DFT results

MgN4NiTh2 (Pmm2, #25), +4.5% shear deformation between [001] and [100]; HSE12s (remark: doubtful); theoretical lowest direct bandgap 1.779 eV
Ge2MoTi3 (P4/mmm, #123); HISS; theoretical band-gap energy 0.00 eV
Zr3RuCd2 (P4/mmm); DFT-PBEsol; c33 127.0 GPa; c44 46.33 GPa; Poisson's ratio (Hill) 0.374; speed of sound (longitudinal, polycrystalline) 4.410 km/s; aggregate shear-wave velocity VS 1.979 km/s; θD^el 246.4 K
CdPb4S3Se2 (I4mm, #107); DFT-PBEsol; lowest zone-center optical phonon frequency (negative if imaginary) 10.62 cm⁻¹
KNaAsH (P3m1), on the lattice of KNaPH; vdW-DF2 (remark: without LO-TO splitting); highest phonon wavenumber at q = 0 (without LO–TO splitting) 1825 cm⁻¹
Al3Cu2 (I4/mmm), at 4 GPa; DFT-r2SCAN; a 2.717 angstrom; lattice constant c 18.26 angstrom; crystal density 5.125 g cm⁻³; mean nearest-neighbour distance 2.563 angstrom; first-shell ⟨d⟩ at the Al site 2.763 angstrom
IrPt10Rh (C2/m, #12), biaxial ε∥ = +4.5%, (001) plane; DFT-PBEsol; D(E) averaged from about 0.4 eV below to about 0.4 eV above EF 1.534 states/eV per atom; average in-plane stress (tensile positive) 9.412 GPa
ZrTa2W (P4/mmm); DFT (LDA); D(E) averaged from about 0.2 eV below to about 0.2 eV above EF 1.285 states/eV per atom; average band velocity magnitude at EF 4.071 10⁵ m/s
SnSi4C (Imm2); DFT-r2SCAN; lowest zone-center optical phonon frequency (negative if imaginary) 81.54 cm⁻¹
NiPd4 (I4/mmm, #139); DFT-HSE06; average volume per atom 14.4 Å³ per atom
ZrNb2N (P4/nmm); HSE12s (remark: doubtful: the average over energy may be far from the value at the Fermi level itself, and can even change the other way); D(E) averaged from about 0.2 eV below to about 0.2 eV above EF 0.619 states/eV per atom
Ta2GaC MAX phase (P63/mmc); DFT-r2SCAN; theoretical band-gap energy 0.00 eV
MgO (F-43m); DFT (LDA); average volume per atom 11.5 Å³ per atom [lab value: MgO (Fm-3m): volume 9.28 Å³/atom (77 K, diffraction)]
Co4FeRh (Amm2, #38); MACE-MPA-0 (machine-learned potential); bulk modulus 177 GPa
Al4CoPt3 (R3, #146); PET-OMat-S (machine-learned potential); Voigt–Reuss–Hill shear modulus 74.59 GPa; VRH-averaged elastic modulus E 196.0 GPa; highest Γ-point phonon frequency of the simulation cell 359.8 cm⁻¹; enthalpy of mixing ΔH_mix from the P213 end members PtAl and CoAl -0.955 meV/atom; Poisson's ratio (Hill) 0.314; speed of sound (longitudinal, polycrystalline) 5.001 km/s
Cu2NiPt (I4/mmm, #139); vdW-DF2; D(E) averaged from about 0.2 eV below to about 0.2 eV above EF 1.332 states/eV per atom; ħω_p (directional average) 5.401 eV; in-plane Drude plasma frequency 5.743 eV; c-axis Drude plasma frequency 4.644 eV; (ρλ)_avg over directions 8.439 10⁻¹⁶ Ω m²; resistivity–mean free path product in the basal plane 7.277 10⁻¹⁶ Ω m²